Task: estimate the PBEsol result for ordered In₀.₈₇₅Al₀.₁₂₅Sb in Amm2.
Answer: volume 33.9 Å³/atom

Task: estimate the r2SCAN+D3(BJ) result for C₁₀H₆O₆ in C2/c (1 GPa).
Answer: volume 9.2 Å³/atom
When C10H6O6 (C2/c) at ambient pressure is measured, the volume is 10.47 Å³/atom (296 K, diffraction).

Q: What does r2SCAN give for Sr2SnIrO6 in C2/m?
A: The volume is 12.8 Å³/atom.

Q: What does HSE06 give for LuAgS2 in I41md?
A: The volume is 21.3 Å³/atom.

Task: estimate the EAM (force field) result for AlW7 in P4/mmm.
Answer: volume 16.2 Å³/atom

Q: What does r2SCAN+D3(BJ) give for TaTi₂Se₆ in C2/m (-2.4% isotropic strain within the (001) plane)?
A: The volume is 22.0 Å³/atom.

Task: estimate the MACE-MPA-0 (machine-learned potential) result for CsNa₂Sb in Fm3̄m.
Answer: volume 33.0 Å³/atom

Q: What does SevenNet-l3i5+D3(BJ) (machine-learned potential) give for NaHS in P4/nmm?
A: The volume is 18.5 Å³/atom.

Task: estimate the PBEsol result for TaCu₃ in P6̄m2.
Answer: volume 13.4 Å³/atom

Task: estimate the PBEsol+U result for TlNiAlF₆ in P312.
Answer: volume 15.1 Å³/atom

Task: estimate the PBEsol result for K₂NaLaF₆ in P4/mcc.
Answer: volume 18.0 Å³/atom

Q: What does SevenNet-0 (machine-learned potential) give for ordered Mg₀.₄Hg₀.₆Te in I4̄m2 (-0.8% isotropic strain within the (001) plane)?
A: The volume is 35.8 Å³/atom.

Q: What does MACE-MPA-0 (machine-learned potential) give for Sc₂CoGa₂ in Amm2?
A: The volume is 17.1 Å³/atom.

Q: What does PBEsol give for HfTiGe in P-62m (+2% uniaxial strain along [11-20])?
A: The volume is 17.4 Å³/atom.

Q: What does TPSSh give for NaSrSb in P6₃/mmc (+1% uniaxial strain parallel to [11̄00])?
A: The volume is 32.2 Å³/atom.

Task: estimate the PBEsol result for SrHgAs in P-6m2.
Answer: volume 26.6 Å³/atom

Task: estimate the r2SCAN result for Ga2Al2N3P in Cm (-1% uniaxial strain along [001]).
Answer: volume 12.9 Å³/atom

Task: estimate the MACE-MPA-0 (machine-learned potential) result for V₄MnIr₅ in P4/mmm.
Answer: volume 13.9 Å³/atom

Task: estimate the r2SCAN result for BaFeTeO6 in P312.
Answer: volume 14.5 Å³/atom

Q: What does PBEsol give for Cs₂IrBr₅ in P4/mmm?
A: The volume is 36.0 Å³/atom.

Q: What does PBEsol give for Mg₂Zn₄Se₅Te in Cm (+2% isotropic strain within the (100) plane)?
A: The volume is 25.2 Å³/atom.

Task: estimate the WC result for Al₄B₂N₂As₃P in P1.
Answer: volume 14.9 Å³/atom

Q: What does r2SCAN give for Sc₂GeO₄ in Fd3̄m?
A: The volume is 13.2 Å³/atom.

Task: estimate the PET-OMat-S (machine-learned potential) result for HfFe₂Pd₉ in P4/mmm (+2% isotropic strain within the (110) plane).
Answer: volume 15.6 Å³/atom